{"compound": "orthorhombic MoIrO5", "space_group": "Amm2", "system": "under biaxial strain of -0.8% in the (001) plane", "method": "PET-OMat-S (machine-learned potential)", "energy relative to the unstrained cell [meV/atom]": 2.840, "mean in-plane stress, positive in tension [GPa]": -4.270}
{"compound": "tetragonal Mo2Ti", "space_group": "I4/mmm", "method": "PET-OMat-S (machine-learned potential)", "lowest optical phonon at the zone centre (negative if imaginary) [cm⁻¹]": 203.9}
{"compound": "monoclinic AlGa2In3Sb6", "space_group": "Cm", "system": "under biaxial strain of +1.5% in the (001) plane", "method": "DFT (PBEsol)", "lattice constant a [Å]": 23.59, "lattice constant b [Å]": 4.545, "lattice constant c [Å]": 7.699, "density [g/cm³]": 5.309, "mean distance to the nearest neighbour [Å]": 2.722, "shortest distance from Al to its first shell of neighbours [Å]": 2.679}
{"compound": "cubic thorium dioxide", "method": "TPSS", "volume [Å³/atom]": 14.7, "lab value": "volume = 14.63 Å³/atom (diffraction)"}
{"compound": "ReMoS2Se2", "system": "nanosheet, biaxial strain ε∥ = +0.8%", "method": "DFT (PBE)", "work function [eV]": 4.33}
{"compound": "tetragonal ZnMn3F8", "space_group": "P-42m", "method": "PET-OMat-S (machine-learned potential)", "volume [Å³/atom]": 12.1}
{"compound": "tetragonal Ni2YSi2", "space_group": "I4/mmm", "method": "DFT (PBEsol)", "density [g/cm³]": 5.985, "mean distance to the nearest neighbour [Å]": 2.429, "lattice constant a [Å]": 3.926, "lattice constant c [Å]": 9.449, "mean distance from the Y site to its 16 nearest neighbours [Å]": 3.049, "lab value": "a = 3.963, c = 9.544 Å (powder X-ray diffraction)"}
{"compound": "orthorhombic Al4Ni2W3", "space_group": "C222", "system": "at 7.5 GPa", "method": "DFT (PBEsol)", "longest distance from W to its first shell of neighbours [Å]": 3.082, "change in volume [%]": -3.568}
{"compound": "rhombohedral barium titanate", "system": "under biaxial strain of +1.6% in the (10-10) plane", "method": "DFT (PBE)", "theoretical smallest direct gap [eV]": 3.153, "lab value": "unstrained BaTiO3 (tetragonal, P4mm): smallest direct gap = 3.13 eV (single crystal, 298 K, from k^2 extrapolation, optical absorption edge)"}
{"compound": "rhombohedral MgSiO3 (magnesium metasilicate)", "space_group": "R3c", "system": "-2.4% [1-100] uniaxial strain, lateral dimensions fixed", "method": "rigid-ion Morse (force field)", "energy relative to the unstrained cell [meV/atom]": 7.263, "uniaxial stress, positive in tension [GPa]": -11.27}
{"compound": "tetragonal Al3RuTi2", "space_group": "I-4m2", "system": "under biaxial strain of -1.2% in the (001) plane", "method": "PET-OMat-S (machine-learned potential)", "energy relative to the unstrained cell [meV/atom]": 2.341, "mean in-plane stress, positive in tension [GPa]": -2.045}
{"compound": "monoclinic NbTaLuLaO8", "space_group": "P2", "system": "under biaxial strain of +2% in the (010) plane", "method": "DFT-LDA", "theoretical band gap [eV]": 3.47}
{"compound": "monoclinic Ni2IrCoSi4", "space_group": "Pm", "method": "PW91", "theoretical band gap [eV]": 0.00}
{"compound": "monoclinic AlGa5N6", "space_group": "Cm", "system": "under biaxial strain of +1.6% in the (001) plane", "method": "PET-OMAD-S (machine-learned potential)", "volume [Å³/atom]": 11.4}
{"compound": "Ta4MnS8", "space_group": "P63/mmc", "system": "+1.2% biaxial strain in the (0001) plane", "method": "CHGNet 0.3.0 (machine-learned potential)", "energy relative to the unstrained cell [meV/atom]": 2.386, "mean in-plane stress, positive in tension [GPa]": 1.751}
{"compound": "tetragonal Cd2EuNa", "space_group": "P4/mmm", "method": "SevenNet-l3i5 (machine-learned potential)", "remark": "without LO-TO splitting", "highest zone-center phonon frequency [cm-1]": 115}